r²SCAN predicts that YFeCo (Imma) has a bulk modulus K of 106 GPa. r²SCAN gives orthorhombic CuPS (Pnma) a bulk modulus K of 88 GPa. r²SCAN predicts that tetragonal Rb$_2$Ba$_6$Sb$_5$HO (I4/mcm) has a bulk modulus K of 26 GPa. r²SCAN gives rhombohedral BaSr$_7$MnTi$_7$O$_{24}$ (R3m) a bulk modulus K of 158 GPa. r2SCAN+rVV10 gives AgMg2AlTe4 (I-42m) a bulk modulus K of 43 GPa. r2SCAN+rVV10 gives hexagonal Rb$_3$Te$_2$S (P$\bar{6}$2m) a bulk modulus K of 16 GPa. r2SCAN+rVV10 gives tetragonal ordered In$_{0.5}$Al$_{0.5}$Sb (P$\bar{4}$m2) a bulk modulus K of 52 GPa. r²SCAN predicts that tetragonal Nb$_5$H$_4$ (I4/m) has a bulk modulus K of 190 GPa. r²SCAN gives monoclinic Dy$_4$Mg$_3$Co$_2$ (P2/m) a bulk modulus K of 48 GPa. r2SCAN+U predicts that tetragonal FeTaO$_4$ (I4$_1$md) has a bulk modulus K of 222 GPa. r²SCAN gives monoclinic Sc$_6$SiS$_5$ (C2/m) a bulk modulus K of 98 GPa. r²SCAN predicts that tetragonal Ti$_4$MoN$_4$ (I4/m) has a bulk modulus K of 274 GPa. r²SCAN predicts that hexagonal Cu$_3$Zn (P$\bar{6}$m2) has a bulk modulus K of 146 GPa. PBEsol gives tetragonal BaCr$_2$As$_2$ (I4/mmm) a bulk modulus K of 66 GPa. Measurements on GeSe (Pnma) find a bulk modulus of 37.9 GPa. r²SCAN predicts that rhombohedral GeSe (R$\bar{3}$m) has a bulk modulus K of 23 GPa. r2SCAN+rVV10 gives CAsON2S2F5 (P21/c) a bulk modulus K of 17 GPa. r²SCAN gives tetragonal W$_2$B (I4/mcm) a bulk modulus K of 349 GPa. r²SCAN gives orthorhombic Sr$_8$Cu$_3$In$_4$N$_5$ (Immm) a bulk modulus K of 53 GPa. r²SCAN gives monoclinic V$_5$S$_8$ (C2/m) a bulk modulus K of 71 GPa. r2SCAN+rVV10 gives orthorhombic SbSBr (Pnma) a bulk modulus K of 24 GPa. PBEsol predicts that CsCl-type TiRe has a bulk modulus K of 246 GPa. r²SCAN predicts that Ca2Mn2Ni15 (R-3m) has a bulk modulus K of 144 GPa. PBEsol predicts that V6SnSi (Pm-3) has a bulk modulus K of 190 GPa. r2SCAN+U gives monoclinic K$_2$Ni$_3$F$_8$ (C2/m) a bulk modulus K of 52 GPa. r²SCAN predicts that rhombohedral Ba$_2$NBr (R$\bar{3}$m) has a bulk modulus K of 42 GPa. r²SCAN gives half-Heusler LiCdAs (F-43m) a bulk modulus K of 52 GPa. r2SCAN+rVV10 predicts that tetragonal Ba$_5$Bi$_3$O (I4/mcm) has a bulk modulus K of 29 GPa. r2SCAN+U gives triclinic Fe$_7$(AsO$_4$)$_6$ (P$\bar{1}$) a bulk modulus K of 102 GPa. r²SCAN predicts that monoclinic FeAsO$_4$ has a bulk modulus K of 82 GPa. r2SCAN+rVV10 gives hexagonal LiClO$_4$·3H$_2$O (P6$_3$mc) a bulk modulus K of 27 GPa. r²SCAN gives trigonal HfMnSb$_2$ (P$\bar{3}$m1) a bulk modulus K of 68 GPa. PBEsol predicts that tetragonal Ti$_2$CuIn (I4/mmm) has a bulk modulus K of 125 GPa.